HSE06 predicts that tetragonal MnCuLaGe2 (space group I-4m2) (remark: doubtful) has a volume of 19.4 Å³/atom.
PET-OMAD-S (machine-learned potential) gives cinnabar-type HgSe a volume of 25.3 Å³/atom. In the lab, HgSe (F-43m) shows a volume of 28.07 Å³/atom (diffraction).